Simulation summary

An ultrathin sheet of Ga2TeSe (space group R3m) (2-layer stack) was studied in PBE0@PBE, where its theoretical VBM–CBM gap equals 2.25 eV. In experiments on GaTe0.5Se0.5 (alloy, monoclinic, C2/m), the band gap is 1.8 eV (nanostructure, photoluminescence). CsRbSnI6 (space group F-43m) was studied in WC, where its theoretical VBM–CBM gap equals 0.00 eV. YCo2Ge2 (space group I4/mmm) was studied in PBEsol, where its theoretical VBM–CBM gap equals 0.00 eV. Within LDA, NaLi3PbO4 (space group P-1) is found to have a theoretical VBM–CBM gap of 1.48 eV. An ultrathin sheet of WMoO6 (space group Pm) (layer number N = 1) was studied in PBE0@PBE, where its theoretical VBM–CBM gap equals 3.44 eV. Within HSE06@PBE, AlB2N3 (space group I-4m2) is found to have a theoretical VBM–CBM gap of 4.58 eV. Within r2SCAN, an ultrathin sheet of Ga2SeS (space group P3m1) (2-layer stack) is found to have a theoretical VBM–CBM gap of 2.18 eV. Within rVV10, ZrTiSi2 (010) (space group P21/m) (thickness t = 5.6 Å) is found to have a theoretical VBM–CBM gap of 0.00 eV. rock-salt VC (001) (space group Fm-3m) (thickness t = 18.5 Å) was studied in r2SCAN, where its theoretical VBM–CBM gap equals 0.00 eV. Experiment gives bulk VC (NaCl type, Fm-3m) a band gap of 0 eV (a metal, no gap). Within GFN1-xTB (tight binding), HfSi2N4 (space group I-42d) (remark: doubtful: it relaxed to a cell whose proportions differ from the given one's by over 8%) is found to have a theoretical VBM–CBM gap of 1.59 eV. Au2Cu2InSn (100) (space group I4mm) (thickness t = 4.0 Å) was studied in PBE, where its theoretical VBM–CBM gap equals 0.00 eV. Within r²SCAN+rVV10, an ultrathin sheet of PbO is found to have a theoretical VBM–CBM gap of 3.04 eV.